{"formula": "FePt (iron platinum)", "sg": "R-3m, no. 166", "xc": "PBEsol", "density of electronic states g(E) within roughly 0.2 eV on either side of the Fermi level [states/eV per atom]": 0.764, "mean Fermi velocity ⟨vF⟩ [10⁵ m/s]": 4.432, "spin polarization P close to the Fermi level [%]": -49.30, "highest spin moment of any atom [μ_B]": 2.828, "energy relative to the P4/mmm phase [meV per atom]": 112.2, "experimental value": "FePt (P4/mmm): ordered moment 2.8 μB (for Fe)"}
{"formula": "CdSnS", "sg": "P3m1", "xc": "HSE12s", "density of electronic states g(E) within roughly 0.2 eV on either side of the Fermi level [states/eV per atom]": 0.285, "mean Fermi velocity ⟨vF⟩ [10⁵ m/s]": 7.930}
{"formula": "SnAu2P2", "sg": "P-3m1, no. 164", "xc": "PBEsol", "density of electronic states g(E) within roughly 0.2 eV on either side of the Fermi level [states/eV per atom]": 0.452}
{"formula": "MoTa3N2", "sg": "P3m1, no. 156", "case": "+3% biaxial (0001) strain at constant perpendicular cell length", "xc": "r2SCAN", "density of electronic states g(E) within roughly 0.2 eV on either side of the Fermi level [states/eV per atom]": 0.539, "energy relative to the unstrained structure [meV per atom]": 39.30, "average in-plane normal stress (+ tensile, − compressive) [GPa]": 14.82}
{"formula": "Ni6Pd2Co", "sg": "C2/m, no. 12", "xc": "PBEsol", "density of electronic states g(E) within roughly 0.2 eV on either side of the Fermi level [states/eV per atom]": 1.371, "spin polarization P close to the Fermi level [%]": -77.82, "highest spin moment of any atom [μ_B]": 1.958}
{"formula": "Sn2AgNiPd4", "sg": "Pmmm, no. 47", "xc": "LDA", "density of electronic states g(E) within roughly 0.2 eV on either side of the Fermi level [states/eV per atom]": 0.472}
{"formula": "GaLuSc6O", "sg": "F-43m, no. 216", "case": "with the lattice vectors of Y6LuGaO", "xc": "LAK", "density of electronic states g(E) within roughly 0.2 eV on either side of the Fermi level [states/eV per atom]": 0.758}
{"formula": "Pd2W3", "sg": "I4/mmm, no. 139", "case": "biaxially strained by +3% in the (110) plane", "xc": "TM", "density of electronic states g(E) within roughly 0.2 eV on either side of the Fermi level [states/eV per atom]": 0.762}
{"formula": "Si2Te3 (disilicon tritelluride)", "sg": "P-31m, no. 162", "xc": "LAK", "density of electronic states g(E) within roughly 0.2 eV on either side of the Fermi level [states/eV per atom]": 0.341}
{"formula": "SnSi4C", "sg": "Imm2, no. 44", "case": "biaxially strained by -2.4% in the (001) plane", "xc": "rSCAN", "density of electronic states g(E) within roughly 0.2 eV on either side of the Fermi level [states/eV per atom]": 0.201}
{"formula": "LiNiGa6", "sg": "P4/mmm", "xc": "r2SCAN+SOC", "density of electronic states g(E) within roughly 0.2 eV on either side of the Fermi level [states/eV per atom]": 0.303}
{"formula": "FeMn3Y2Si4", "sg": "P-4m2, no. 115", "case": "+4.5% [001]/[110] shear strain", "xc": "PBEsol", "density of electronic states g(E) within roughly 0.2 eV on either side of the Fermi level [states/eV per atom]": 0.495, "spin polarization P close to the Fermi level [%]": -6.81, "highest spin moment of any atom [μ_B]": 1.946, "energy relative to the unstrained structure [meV per atom]": 8.975, "shear stress τ [GPa]": 4.301}
{"formula": "SnAg4", "sg": "C2/m, no. 12", "xc": "r2SCAN", "remark": "doubtful", "density of electronic states g(E) within roughly 0.2 eV on either side of the Fermi level [states/eV per atom]": 0.247}
{"formula": "AlLu4Mg3", "sg": "P4/mmm, no. 123", "xc": "HSE06", "density of electronic states g(E) within roughly 0.2 eV on either side of the Fermi level [states/eV per atom]": 0.561, "modulus of rigidity (Hill average) [GPa]": 35.78, "Hill-averaged Young's modulus [GPa]": 86.94, "C11 [GPa]": 75.20, "C12 [GPa]": 35.76, "C13 [GPa]": 41.22}
{"formula": "SnAu6Sr2", "sg": "C2/m, no. 12", "xc": "HSE06", "density of electronic states g(E) within roughly 0.2 eV on either side of the Fermi level [states/eV per atom]": 0.286}
{"formula": "Zn4IrMn", "sg": "Immm, no. 71", "xc": "LDA", "remark": "not the ground state", "density of electronic states g(E) within roughly 0.2 eV on either side of the Fermi level [states/eV per atom]": 0.596, "spin polarization P close to the Fermi level [%]": -48.81, "highest spin moment of any atom [μ_B]": 3.272}
{"formula": "PbHf3", "sg": "Cmcm, no. 63", "xc": "HSE12s", "density of electronic states g(E) within roughly 0.2 eV on either side of the Fermi level [states/eV per atom]": 0.642}
{"formula": "CrVAs2", "sg": "Pmc2_1, no. 26", "xc": "r2SCAN", "density of electronic states g(E) within roughly 0.2 eV on either side of the Fermi level [states/eV per atom]": 0.754, "modulus of rigidity (Hill average) [GPa]": 96.91, "Hill-averaged Young's modulus [GPa]": 240.9, "Poisson's ratio (Voigt–Reuss–Hill average)": 0.243, "longitudinal wave velocity of the polycrystalline aggregate [km s⁻¹]": 6.286, "transverse acoustic velocity vT in polycrystalline form [km s⁻¹]": 3.662}
{"formula": "NiFeCaSi2", "sg": "I-4m2, no. 119", "case": "biaxially strained by -1% in the (001) plane", "xc": "HSE06", "remark": "doubtful: the average over energy may be far from the value at the Fermi level itself, and can even change the other way", "density of electronic states g(E) within roughly 0.2 eV on either side of the Fermi level [states/eV per atom]": 0.235}
{"formula": "MgSn2As2", "sg": "R-3m", "xc": "LDA (VWN)", "density of electronic states g(E) within roughly 0.2 eV on either side of the Fermi level [states/eV per atom]": 0.266}
{"formula": "Co4Ru5", "sg": "I4/mmm", "case": "-1% uniaxial strain along [110]", "xc": "LDA", "density of electronic states g(E) within roughly 0.2 eV on either side of the Fermi level [states/eV per atom]": 1.227}
{"formula": "ordered Hf0.5Zr0.25Ti0.25N", "sg": "C2/m, no. 12", "case": "+2% strain along the [100] axis, no transverse cell relaxation", "xc": "r2SCAN", "density of electronic states g(E) within roughly 0.2 eV on either side of the Fermi level [states/eV per atom]": 0.361, "energy relative to the unstrained structure [meV per atom]": 6.007, "uniaxial tensile stress (negative in compression) [GPa]": 8.758}
{"formula": "V2Lu", "sg": "P6/mmm, no. 191", "case": "with the lattice vectors of UV2", "xc": "r2SCAN", "density of electronic states g(E) within roughly 0.2 eV on either side of the Fermi level [states/eV per atom]": 1.121, "mean Fermi velocity ⟨vF⟩ [10⁵ m/s]": 2.731}
{"formula": "RhFe2Cr", "sg": "I4/mmm, no. 139", "xc": "PBEsol+SOC", "remark": "doubtful", "density of electronic states g(E) within roughly 0.2 eV on either side of the Fermi level [states/eV per atom]": 1.240, "highest spin moment of any atom [μ_B]": 2.100, "largest orbital moment magnitude on any atom [μ_B]": 0.051}
{"formula": "ZrSc4N5", "sg": "I4/m, no. 87", "case": "biaxially strained by -1% in the (100) plane", "xc": "HSE06", "density of electronic states g(E) within roughly 0.2 eV on either side of the Fermi level [states/eV per atom]": 0.121, "energy relative to the unstrained structure [meV per atom]": 3.811, "average in-plane normal stress (+ tensile, − compressive) [GPa]": -5.473}
{"formula": "Al2NiSr", "sg": "Cmcm, no. 63", "xc": "M06-SX", "density of electronic states g(E) within roughly 0.2 eV on either side of the Fermi level [states/eV per atom]": 0.322}
{"formula": "Sn2Hg2Sr3", "sg": "Immm, no. 71", "xc": "PBEsol", "density of electronic states g(E) within roughly 0.2 eV on either side of the Fermi level [states/eV per atom]": 0.471}
{"formula": "Pd3Cu3Au2", "sg": "Cmmm", "case": "-1% biaxial strain in the (001) plane", "xc": "WC", "density of electronic states g(E) within roughly 0.2 eV on either side of the Fermi level [states/eV per atom]": 0.459, "energy relative to the unstrained structure [meV per atom]": 1.047, "average in-plane normal stress (+ tensile, − compressive) [GPa]": -1.551}
{"formula": "InCo6Sb", "sg": "P4/mmm, no. 123", "xc": "HSE12s", "density of electronic states g(E) within roughly 0.2 eV on either side of the Fermi level [states/eV per atom]": 0.207, "spin polarization P close to the Fermi level [%]": 8.47, "highest spin moment of any atom [μ_B]": 1.833}
{"formula": "MgGa", "sg": "C2/m", "case": "+0.8% uniaxial strain along [001]", "xc": "LAK", "remark": "doubtful: the cells may differ in a second way, such as a distortion that only some of them made, so their differences needn't come from the stated change", "density of electronic states g(E) within roughly 0.2 eV on either side of the Fermi level [states/eV per atom]": 0.341, "mean Fermi velocity ⟨vF⟩ [10⁵ m/s]": 11.18}
{"formula": "CoIr2Fe", "sg": "Pmmn, no. 59", "xc": "MS-PBEl", "density of electronic states g(E) within roughly 0.2 eV on either side of the Fermi level [states/eV per atom]": 0.913, "spin polarization P close to the Fermi level [%]": 46.61, "highest spin moment of any atom [μ_B]": 2.415}
{"formula": "rutile vanadium(IV) oxide", "sg": "P4_2/mnm, no. 136", "case": "[110] axis strained uniaxially by +0.75%", "xc": "LDA", "density of electronic states g(E) within roughly 0.2 eV on either side of the Fermi level [states/eV per atom]": 0.578, "spin polarization P close to the Fermi level [%]": 71.12, "highest spin moment of any atom [μ_B]": 0.947}